DFT results

r²SCAN+rVV10 gives Li6Bi8O22(O2) in P-1 a net magnetic moment of 0.00 μB per atom.
r²SCAN+rVV10 predicts that Sc3SbS6 in R-3 has a formation energy of -1.68 eV per atom.
r²SCAN predicts that Ti2P3 in P6_3/mmc has a formation energy of -0.84 eV per atom.
r²SCAN gives Sc6Cu6Be14Zn3 in R-3m a density of 4.55 g/cm³, an energy above competing phases of 12 meV/atom, a cohesive energy of 3.87 eV/atom and a states at Fermi level of 0.32 per eV per atom.
HSE predicts that NaAlGeO4 in I-4 has a calculated least direct gap of 6.12 eV and a calculated band gap with spin-orbit coupling of 5.91 eV.
r²SCAN predicts that SrNdGaO4 in Aem2 has a volume of 13.0 Å³ per atom.
r²SCAN predicts that Rh2BiTe in P-6m2 has a density of 11.00 g/cm³, an energy above competing phases of 49 meV/atom, a cohesive energy of 4.12 eV/atom and a states at Fermi level of 0.60 per eV per atom.
In the lab, NdTaO4 (C2/c) shows a volume of 13.12 Å³/atom (diffraction). r²SCAN, at 300 K with vibrations predicts that NdTaO4 in I222 has a volume at 300 K with vibrations by r2SCAN of 14.39 Å³ per atom.